DFT results

[HSE06] tetragonal intermetallic Nb5Mo4 (I4/mmm, no. 139) (remark: doubtful: it includes the strain energy of another functional's geometry): formation enthalpy = -0.12 eV per atom
[r²SCAN] HfRhCoIn (I-4m2), Fe substituting for Rh, 1 in 8 (remark: doubtful: the cells may be in different spin or electronic states, so their differences needn't come from the stated change): ΔE_sub = 2.10 eV
[PBEsol] ZrMnP (Pnma): unit-cell parameter a = 6.368 Å, length of lattice vector b = 3.601 Å, lattice parameter c = 7.398 Å; vs measured: a = 6.417, b = 3.652, c = 7.506 Å (orthorhombic TiNiSi-type, single crystal, 293 K, Pnma setting, single-crystal X-ray diffraction, on the paper's own axes)
[r²SCAN] HfAgCuIn (F-43m), (110) surface, 13.8 Å film (remark: doubtful: the cells may differ in a second way, such as a distortion that only some of them made, so their differences needn't come from the stated change): film thickness (nucleus to nucleus) = 13.08 Å, closest atom–atom distance = 2.650 Å
[r2SCAN+rVV10] monoclinic InS3Si (C2/m, no. 12), sheet, 1 layer: harmonic average of the effective mass of holes over crystal directions = 0.838 m_e
[HSE06] monoclinic magnesium carbide (Mg2C3) (C2/m, no. 12), Mg-site Au (Au(Mg)), 1 in 16: computed largest Eg near the Fermi energy = 1.272 eV
[r2SCAN-L] rhombohedral intermetallic Sc4NiCu2Ga (R-3m, no. 166): density of states N(E) averaged over approximately EF ± 0.2 eV = 0.718 states/eV per atom
[r²SCAN] orthorhombic C2NbSi(100) surface (Pmn21, no. 31), 7.9 Å film: avg. NN distance rNN = 1.896 Å, film thickness (nucleus to nucleus) = 6.485 Å, closest atom–atom distance = 1.803 Å